Simulation summary

According to MACE-MPA-0 (machine-learned potential), NbKO3 [C2/m, No. 12] has a formation energy of -2.52 eV/atom. When NbKO3 (orthorhombic perovskite, Amm2) is measured, the formation enthalpy is -1336 kJ/mol (powder, 298 K, oxide melt solution calorimetry with thermochemical cycle).

At the MACE-MPA-0 (machine-learned potential) level, CdAg2SiSe4 [Aem2, No. 39] shows a formation energy of -0.37 eV/atom.

According to PET-OMat-S (machine-learned potential), Ir3NiGe2Si2 [Pm] has a formation energy of -0.48 eV/atom.

According to TPSS, wurtzite ZnSe [P63mc] has a formation energy of -0.68 eV/atom. Experiment gives ZnSe (F-43m) a formation enthalpy of -164 kJ/mol (experimental value from handbooks).

According to PBEsol, ordered Zr0.5Hf0.5O2 [P-4m2, No. 115] has a formation energy of -3.51 eV/atom.

According to PET-OMAD-S (machine-learned potential), Ti2KCP [P4mm, No. 99] has a formation energy of -0.44 eV/atom.

At the PBEsol level, Mg4In2SbAs [P4/mmm] shows a formation energy of -0.15 eV/atom.

At the PET-MAD-S 1.6 (machine-learned potential) level, TlGeI3 [Cmcm, No. 63] shows a formation energy of -0.63 eV/atom.